DFT results

Calculations on Rh₂ZnSiS₆ (P4₁2₁2, #92) with r2SCAN+rVV10 yield a cell volume per atom of 18 A^3/atom.
Calculations on Cu2CSe3 (C2) with r2SCAN+rVV10 yield a cell volume per atom of 20 A^3/atom.
Calculations on Zr₇B₈N₃ (P-3m1, #164) with r2SCAN meta-GGA yield a compression modulus of 249 GPa.
With r2SCAN+rVV10, we obtain for Bi₄Al₃Ta₃ (C2/m, #12) a density ρ of 10.09 g cm⁻³, a formation energy ΔEcp relative to the most competing phases of 104 meV/atom, an E_coh of 4.73 eV/atom and a total DOS at the Fermi energy of 0.38 per eV per atom.
Calculations on WN₂ (P6₃/mmc, #194) with r2SCAN meta-GGA yield a density ρ of 12.33 g cm⁻³, a formation energy ΔEcp relative to the most competing phases of 107 meV/atom and an E_coh of 6.21 eV/atom. Measurements on WN2 (hexagonal) find a density of 7700 kg/m³.
With r2SCAN meta-GGA, we obtain for Tc₄TaScBa₆O₁₈ (P6₃mc, #186) a largest site-resolved magnetic moment of 1.53 μB, a spontaneous magnetization of 0.00 T and an energy by which FM order is favored over the best competing order of -241.2 meV per magnetic atom.
With r2SCAN+U+rVV10, we obtain for Mo₂SnO₆ (C2/c, #15) a density ρ of 6.07 g cm⁻³, a formation energy ΔEcp relative to the most competing phases of 188 meV/atom and a total DOS at the Fermi energy of 0.08 per eV per atom.
Calculations on Si₃B₄ (P1, #1) with r2SCAN meta-GGA yield a density ρ of 2.36 g cm⁻³, a formation energy ΔEcp relative to the most competing phases of 66 meV/atom, an E_coh of 5.50 eV/atom and a total DOS at the Fermi energy of 0.13 per eV per atom.
With r2SCAN meta-GGA, we obtain for Pd5Ge (C2/m) a density ρ of 11.20 g cm⁻³, a formation energy ΔEcp relative to the most competing phases of -14 meV/atom, an E_coh of 4.37 eV/atom and a total DOS at the Fermi energy of 0.48 per eV per atom.
Calculations on CuNi₃ (Pm-3m, #221) with r2SCAN meta-GGA yield a formation energy per atom of 0.1 eV/atom.
With r2SCAN meta-GGA, we obtain for HoIr2 (Fd-3m) a cell volume per atom of 18 A^3/atom. As measured, HoIr2 (Fd-3m) has a volume of 17.60 Å³/atom (diffraction).
With r2SCAN+DMFT at 600 K with a fixed double counting, we obtain for Fe₂MnLa₃C₆ (Amm2, #38) (double counting: fixed, bands: r2scan, kelvin: 600) a magnetic-ion share of the DMFT DOS at the gap edge where that share is smaller (0 if gapless or if a wide band sets the gap) of 0.00 %.
With r2SCAN meta-GGA, we obtain for MoAl₃O₆ (R-3, #148) a formation energy per atom of -2.9 eV/atom.
Calculations on Y2MoO6 (P21) with the learned potential PET-MAD, at its own relaxed structure and not DFT's yield a volume after relaxation with a machine learning potential of 13.24 A^3/atom, a MLIP formation energy (MLIP-relaxed structures) of -3.177 eV/atom and a formation energy with respect to competing phases, with relaxations and energies from the same ML interatomic potential of 44 meV/atom. Experimentally, Y2MoO6 (C2/c) has a volume of 12.70 Å³/atom (diffraction).
Calculations on WBa₃O₆ (Fm-3m, #225) with r2SCAN meta-GGA yield a formation energy per atom of -2.8 eV/atom.
Calculations on CoCuF₃ (P-1, #2) with r2SCAN+U (remark: the magnetic order is undecided) yield a total magnetic moment per atom of 0.0 μB/atom.